Calculated properties

Q: What does SevenNet-0 (machine-learned potential) give for CdHgSeTe (space group R3m, rhombohedral)?
A: The E_f is -0.4 eV per atom.

Q: What does r2SCAN+rVV10 give for SnGeTe4 (space group P-3m1, trigonal) (remark: doubtful)?
A: The density of states N(E) averaged over approximately EF ± 0.2 eV is 0.671 states/eV per atom.

Q: What does DFT (LDA) give for Cu?
A: The elastic constant C44 is 98.41 GPa.
When Cu (Fm-3m) is measured, the C44 is 75 GPa (single crystal, 300 K).

Task: estimate the DFT-PBEsol result for HfTiV2O8 (space group Pm, monoclinic) ((001) biaxial strain, ε = -3%).
Answer: longest Hf bond length in the first coordination shell 2.115 Å

Task: estimate the DFT-PBE result for Na2CoGaO4 (space group P-3m1) (at 5 GPa).
Answer: calculated electronic band gap 1.1 eV

Q: What does HSE06@PBE give for Ge3Si3N8 (space group C2, monoclinic) (-1.5% axial strain in the [001] direction)?
A: The calculated electronic band gap is 4.3 eV.

Task: estimate the DFT-PBE result for Ga6AlN3As4 (space group R3m, rhombohedral) (remark: doubtful: it includes the strain energy of another functional's geometry).
Answer: E_f -0.1 eV per atom

Task: estimate the DFT-PBEsol result for TlPbCl2Br (space group Pmma, orthorhombic) (remark: without LO-TO splitting).
Answer: highest phonon wavenumber at q = 0 (without LO–TO splitting) 208 cm^-1

Task: estimate the r2SCAN+rVV10 result for CsCNS (space group Pnma, orthorhombic) (shear strain of +1.2% between the [010] and [001] directions).
Answer: conduction-band effective mass 0.86 m_e

Task: estimate the PET-OMat-S (machine-learned potential) result for Pd5PtGeSi2 (space group Amm2, orthorhombic).
Answer: average volume per atom 15 Å³ per atom

Task: estimate the DFT-PBE result for Ga3AlP4 (space group Pmm2, orthorhombic) (-3% axial strain in the [001] direction).
Answer: average volume per atom 21 Å³ per atom

Task: estimate the DFT (LDA) result for NbTi3O8 (space group C222, orthorhombic).
Answer: net spin moment 0.0 μB/atom

Q: What does DFT-PBEsol give for La2RuCuSb4 (space group P-4m2, tetragonal) ((100) biaxial strain, ε = +0.5%)?
A: The net spin moment is 0.0 μB/atom.

Q: What does PBEsol0 give for Cd2AsI (space group P3m1, trigonal)?
A: The calculated electronic band gap is 1.0 eV.

Task: estimate the SevenNet-l3i5 (machine-learned potential) result for BaSrAs (space group I4/mmm, tetragonal) (remark: without LO-TO splitting).
Answer: highest phonon wavenumber at q = 0 (without LO–TO splitting) 143 cm^-1

Task: estimate the DFT (LDA) result for CrNbO4 (space group Cmmm, orthorhombic).
Answer: E_f -2.7 eV per atom

Task: estimate the DFT (r2SCAN) result for In4Te3S (space group Cmmm, orthorhombic).
Answer: calculated Eg^dir 0.340 eV

Q: What does DFT (LDA) give for TiVGe4 (space group F222, orthorhombic) ((001) biaxial strain, ε = -2.4%)?
A: The average volume per atom is 14 Å³ per atom.

Q: What does DFT-PBE give for NaLaTi2O6 (space group Amm2, orthorhombic) (shear strain of +3.6% between the [010] and [001] directions)?
A: The calculated Eg^dir is 2.656 eV.

Q: What does DFT-PBEsol give for cubic SrTiO3?
A: The average volume per atom is 12 Å³ per atom.
When it is measured, the volume is 11.91 Å³/atom (diffraction).

Task: estimate the DFT (r2SCAN) result for VRh2Sn (space group I4/mmm, tetragonal) (biaxially strained by +1% in the (001) plane, cell otherwise fixed).
Answer: net spin moment 0.5 μB/atom

Task: estimate the SevenNet-0 (machine-learned potential) result for CoAg (space group P-6m2, hexagonal) (-2.4% axial strain in the [1-100] direction).
Answer: average volume per atom 14 Å³ per atom

Task: estimate the hybrid DFT (HSE06) result for a nanosheet of Al2SeS.
Answer: VBM depth below vacuum 6.6 eV

Task: estimate the MACE-MPA-0 (machine-learned potential) result for Pt2Al3 (space group P-3m1, trigonal) ((0001) biaxial strain, ε = -1.6%).
Answer: lowest q = 0 optical phonon frequency ν_opt (minus sign if imaginary) 102.7 cm^-1

Task: estimate the MACE-MPA-0 (machine-learned potential) result for B2 NiAl (space group Pm-3m, cubic) ((001) biaxial strain, ε = +0.75%).
Answer: elastic strain energy 0.672 meV atom⁻¹ and mean biaxial stress (tension positive) 1.208 GPa

Task: estimate the DFT (LDA) result for PbZnSeTe (space group R3m, rhombohedral) (remark: without LO-TO splitting).
Answer: highest phonon wavenumber at q = 0 (without LO–TO splitting) 199 cm^-1

Q: What does DFT-PBEsol give for a sheet of Si?
A: The average two-dimensional elastic modulus E2D is 70.20 N/m.

Q: What does DFT (r2SCAN) give for cubic fluorite SnO2?
A: The calculated electronic band gap is 0.8 eV.
Experiment gives SnO2 (phase not stated) a band gap of 3.6 eV (bulk, approximate).

Task: estimate the DFT (r2SCAN) result for a nanosheet of PbSe.
Answer: E_vac − E_CBM 2.9 eV

Q: What does DFT-PBE give for Au2In6Sn (space group P-3m1, trigonal) (P3m1 ordered phase, 17% dissimilar pairs) (remark: doubtful: it includes the strain energy of another functional's geometry)?
A: The E_f is -0.1 eV per atom.

Task: estimate the DFT-PBEsol result for a sheet of SnSSe.
Answer: lattice parameter a 3.725 Å, avg. NN distance rNN 2.626 Å and thickness d from the bottommost to the topmost atom 3.062 Å

Task: estimate the DFT-PBEsol result for GaAl2N3 (space group P3m1) (+2% uniaxial strain along [0001]).
Answer: lattice parameter a 3.114 Å, length of lattice vector c 7.803 Å, crystal density 4.198 g/cm3, avg. NN distance rNN 1.913 Å, minimum first-shell coordination distance d_min of Al 1.906 Å and longest Al bond length in the first coordination shell 1.921 Å